crystal; symmetry; system; method; remark; result; experiment
Mn1 Ni1; No. 38; uniaxial [010] strain of +3%, laterally clamped; r²SCAN; doubtful: the average over energy may be far from the value at the Fermi level itself, and can even change the other way; mean density of states in a window of roughly ±0.4 eV centred on EF 0.796 states/eV per atom; -
Hf1 O4 Sn1; No. 11; (010)-plane biaxial strain: +0.5%; PBEsol; doubtful; reciprocal of the direction-averaged inverse hole effective mass 1.774 m_0; -
C1 Ge1 Si4; No. 44; under uniaxial strain of -1% in the [001] direction; PET-OMat-S (machine-learned potential); -; V/N 17.2 A^3/atom; -
Ba1 O6 Sn1 Zr2; No. 25; -; PBE; -; V/N 15.1 A^3/atom; -
ordered Ge₀.₅Si₀.₅O₂; No. 5; (001)-plane biaxial strain: +0.8%; LDA; -; computed band gap 4.35 eV; -
Hf4SnO10; C2/m; -; PBEsol; -; average of the 8 shortest interatomic distances from the Sn site 2.189 Å; -
K1 La1 O6 Ti2; No. 123; P4/mmm site ordering, fraction of unlike pairs = 33%; r²SCAN; -; V/N 12.0 A^3/atom; -
gallium(III) phosphide; -; -; HSE06; -; computed band gap 2.33 eV; band gap 2.26 eV (300 K)